At the r²SCAN+rVV10 level, CdNiC2O6 (R-3) (+1% biaxial strain in the (0001) plane) shows a highest spin magnetic moment among all atomic sites of 1.715 Bohr magnetons, a strain energy of 1.531 meV atom⁻¹ and an average in-plane stress (σ_xx + σ_yy)/2 (tensile > 0) of 2.448 GPa. At the HSE06 level, cubic CuMoFr2I6 (Fm-3m, no. 225) (at 0.5 gigapascals) (remark: not the ground state) shows a highest spin magnetic moment among all atomic sites of 2.602 Bohr magnetons. According to HSE06, CrSBr (Pmmn) has a highest spin magnetic moment among all atomic sites of 2.879 Bohr magnetons. In experiments on it, the ordered moment is 3.09 μB (for Cr, at 1.8 K, by neutron diffraction, on a powder). At the PBEsol level, rhombohedral MoVF6 (R-3, no. 148) (uniaxial strain ε = +2.25% along [11-20]) shows a highest spin magnetic moment among all atomic sites of 1.853 Bohr magnetons, a strain energy of 0.637 meV atom⁻¹ and a stress along the uniaxial loading direction (positive for tension) of 0.682 GPa. According to HSE06, rhombohedral NiCoLa2O6 (R-3, no. 148) has a highest spin magnetic moment among all atomic sites of 1.653 Bohr magnetons. According to r²SCAN, tetragonal TbNaO2 (I4_1/amd, no. 141) ((001)-plane biaxial strain: -1%) has a highest spin magnetic moment among all atomic sites of 5.885 Bohr magnetons, a strain energy of 2.134 meV atom⁻¹ and an average in-plane stress (σ_xx + σ_yy)/2 (tensile > 0) of -2.501 GPa. According to AM05, tetragonal MoCs2OBr5 (I4mm, no. 107) ((001)-plane biaxial strain: +3%, cell clamped out of plane) has a highest spin magnetic moment among all atomic sites of 0.837 Bohr magnetons, a strain energy of 3.412 meV atom⁻¹ and an average in-plane stress (σ_xx + σ_yy)/2 (tensile > 0) of 0.482 GPa. At the mBJ level, MgNiO2 (Pmmm) shows a highest spin magnetic moment among all atomic sites of 1.723 Bohr magnetons. According to r²SCAN+D3(BJ)-ATM, Cs2KMoBr6 (Fm-3m) has a highest spin magnetic moment among all atomic sites of 2.384 Bohr magnetons. According to SCAN, full-Heusler Fe2TiGe (at the lattice parameters of TiFe2Si) has a highest spin magnetic moment among all atomic sites of 0.000 Bohr magnetons. According to HSE06+D3(BJ), rhombohedral VSe2 (R3m, no. 160) has a highest spin magnetic moment among all atomic sites of 1.168 Bohr magnetons. According to HSE06+D3(BJ), triclinic CuC2N2S2 (P-1, no. 2) (remark: not the ground state) has a highest spin magnetic moment among all atomic sites of 0.638 Bohr magnetons. As measured, it has an ordered moment of 0.3 μB (triclinic chain structure, for Cu, 1.4 K, powder neutron diffraction). At the v2-sregTM level, rhombohedral CrCuSe2 (R3m, no. 160) shows a highest spin magnetic moment among all atomic sites of 2.991 Bohr magnetons. At the PBEsol level, trigonal TiCrSi3C5 (P3m1, no. 156) ((0001)-plane biaxial strain: -0.5%) shows a highest spin magnetic moment among all atomic sites of 1.671 Bohr magnetons, a strain energy of 0.764 meV atom⁻¹ and an average in-plane stress (σ_xx + σ_yy)/2 (tensile > 0) of -2.241 GPa. At the revPBE0 level, trigonal MnScNaCl6 (P312, no. 149) shows a highest spin magnetic moment among all atomic sites of 4.652 Bohr magnetons. At the WC level, Li2NiO2 (P-3m1) shows a highest spin magnetic moment among all atomic sites of 1.522 Bohr magnetons.